First-principles data

## lanthanum orthoniobate (P21/c)
DFT (r2SCAN) results
r2SCAN full-QHA average linear CTE at 300 K: 8.0 ×10⁻⁶ K⁻¹
degree of cancellation of the positive thermal expansivity contribution by negative-γ phonon modes at T = 300 K (r2SCAN meta-GGA): 0.00 %
lowest linear thermal expansion coefficient in any direction at 300 K (r2SCAN): -1.0 ×10⁻⁶ K⁻¹
largest principal value of the r²SCAN thermal expansion tensor at 300 K: 13.3 ×10⁻⁶ K⁻¹
coefficient of linear thermal expansion α along the lowest-expansion axis (300 K, r²SCAN): -1.0 ×10⁻⁶ K⁻¹
experiment: LaNbO4 (C2/c): linear thermal expansion coefficient 16 10⁻⁶/K (polycrystal, 100% dense, 323 to 773 K, dilatometry)

## Y2WN4 (Pnma)
DFT (r2SCAN) results
r2SCAN full-QHA average linear CTE at 300 K: 6.1 ×10⁻⁶ K⁻¹
degree of cancellation of the positive thermal expansivity contribution by negative-γ phonon modes at T = 300 K (r2SCAN meta-GGA): 1 %
r2SCAN thermal pressure coefficient between 300 and 1000 K: 2.70 MPa/K